First-principles data

According to r2SCAN, Ga1 In1 S1 Se1 (R3m) (constrained to the ScInSSe lattice) has a density of states within about 0.2 eV of the Fermi level of 0.067 states/eV per atom. According to r2SCAN, Al3 C2 Ga1 La2 Mn4 (I4mm) has an energy of formation of -0.32 eV/atom. At the r2SCAN level, Cu2 P1 S4 (I-42m) (+2.4% equibiaxial strain in (001), other strain components zero) shows a density of states within about 0.2 eV of the Fermi level of 0.923 states/eV per atom, an energy relative to the unstrained cell of 5.913 meV/atom and a mean in-plane stress, positive in tension of 1.988 GPa. According to PET-MAD-S 1.6+D3(BJ) (machine-learned potential), Ga1 Li1 S2 (P-4m2) has a bulk modulus of 52 GPa. At the optB88-vdW level, Ag2Al3 (I4/mmm) (on the lattice of Ru2Al3) shows a density of states within about 0.2 eV of the Fermi level of 0.403 states/eV per atom. According to PBEsol, Ag1 Au1 O4 Sr2 (C2/m) (under biaxial strain of +0.5% in the (100) plane) has a volume of 15.4 Å³/atom. At the HSE12s level, Al1 C2 Ru1 Ti4 (P-6m2) shows a density of states within about 0.2 eV of the Fermi level of 0.468 states/eV per atom. At the LDA level, Au1 Cu4 In3 Sn4 (I-42m) (remark: doubtful) shows a density of states within about 0.4 eV of the Fermi level of 0.373 states/eV per atom. According to HSE06, S1 Tl2 (P-3m1) (remark: without LO-TO splitting) has a top optical phonon of 190 cm-1. According to DD-RSH-CAM, Br5 K2 P1 (I4mm) has a calculated smallest direct gap of 4.593 eV. At the HSE12s level, Al1 As4 In3 (R3m) (+2.4% axial strain in the [11-20] direction) shows a calculated smallest direct gap of 0.760 eV, an energy relative to the unstrained cell of 4.221 meV/atom and a uniaxial stress, positive in tension of 2.078 GPa. At the r2SCAN level, Sr3VAsO8 (R3m) (remark: without LO-TO splitting) shows a top optical phonon of 898 cm-1. According to PBEsol+D3, tiemannite (HgSe) (under biaxial strain of -1% in the (110) plane) has a volume of 27.7 Å³/atom. When unstrained HgSe (F-43m) is measured, the volume is 28.15 Å³/atom (diffraction). According to AM05, GeSiO4 (P2221) has a volume of 15.8 Å³/atom. At the TM level, Al3 In1 N3 P1 (Pm) (remark: doubtful: it includes the strain energy of another functional's geometry) shows an energy of formation of -0.74 eV/atom. According to r2SCAN, Au2 Ca1 Hf1 (P4/mmm) has a density of 11.77 g/cm³, a mean distance to the nearest neighbour of 2.959 Å, a lattice constant a of 3.458 Å, a lattice constant c of 7.225 Å and a mean distance from the Au site to its 5 nearest neighbours of 2.896 Å. At the revTPSS level, C3 Mo2 Nb3 Ti1 (P3m1) (remark: doubtful: it includes the strain energy of another functional's geometry) shows an energy of formation of -0.50 eV/atom. At the r2SCAN+D3(BJ)-ATM level, N1 V2 Zn1 (R-3m) shows a volume of 11.4 Å³/atom. According to r2SCAN-L, B2 Mn3 Pd1 (Fmm2) (remark: doubtful: it includes the strain energy of another functional's geometry) has an energy of formation of -0.10 eV/atom. According to PBEsol, Ir2 Li1 Y2 (Immm) has a volume of 19.3 Å³/atom. At the r2SCAN level, Sr2Cd4AlInSi2 (C2) (at 1 GPa) shows a longest distance from In to its first shell of neighbours of 3.158 Å and a change in volume of -1.808 %. According to LDA, Ag3 Cu1 Hf1 Zn1 (R3m) has a calculated band gap of 0.00 eV. According to PBEsol, Ca1 Co1 H6 Li1 (F-43m) has a mean electron mass of 0.65 m_e. According to r2SCAN, TaVMoP3 (Cm) has an electron-phonon coupling constant λ of 0.252 and an electrons' mean free path at 300 K of 7.517 nm.